crystal, symmetry, case, measured, method, remark, result
CuVF3 (copper vanadium fluoride), R-3c, -, -, r2SCAN+U, -, largest atomic moment 2.28 μB; magnetisation 0.00 T; lead of parallel spins over the best other order -2 meV per magnetic atom
HgNiSe2 (mercury nickel selenide), I2_12_12_1, -, -, r2SCAN+rVV10, -, largest atomic moment 1.00 μB; magnetisation 0.00 T; size of the spin polarisation at Fermi level 0.00 %; lead of parallel spins over the best other order -54 meV per magnetic atom
Ge1 Se3, P2_1/c, -, -, r2SCAN+rVV10, -, volume 31.2 Å³/atom
CsCeMnCl7 (cesium cerium manganese chloride), P4_2/mmc, -, -, r2SCAN+U, -, bulk modulus 18 GPa
Cu5 F1 Te2, P2_1/c, -, -, r2SCAN+rVV10, -, volume 16.8 Å³/atom
H2 Ni2 O1, P-3m1, -, -, r2SCAN+rVV10, -, largest atomic moment 1.34 μB; magnetisation 0.00 T; size of the spin polarisation at Fermi level 0.00 %; lead of parallel spins over the best other order -63 meV per magnetic atom
ZnAlN (zinc aluminum nitride), R3m, -, -, DFT-r2SCAN, -, net moment 0.00 μB/atom
Ti2NiB3 (titanium nickel boride), Pmmm, -, -, DFT-r2SCAN, -, density 5.47 g/cm³; energy above competing phases 23 meV/atom; cohesive energy 6.36 eV/atom; states at Fermi level 0.32 per eV per atom
magnesium scandium sulfide, Cmcm, -, "MgSc2S4 (Fd-3m): band gap = 3.0 eV (powder, 300 K, optical)", DFT-HSE06, -, theoretical least direct gap 2.23 eV
Cd2 Na6 O8, R3m, (0001) face, -, r2SCAN+rVV10, may be polar, surface energy 0.75 J/m2
Hf-W-Tc-Zn compound Hf3W3Tc3Zn, P4mm, -, -, DFT-r2SCAN, -, energy of formation -0.29 eV/atom
V9Os3Ir2B22 (vanadium osmium iridium boride), P-6m2, (10-17) face, -, DFT-r2SCAN, -, surface energy 3.16 J/m2